Ti4CrBi2 (I4/mcm): calculated and measured properties

Lattice constant c. Calculations give 5.099 Å with PBE. Measurements give 5.067 Å (X-ray diffraction).

Lattice constant a. Calculations give 10.56 Å with PBE. Experiment gives 10.516 Å (X-ray diffraction).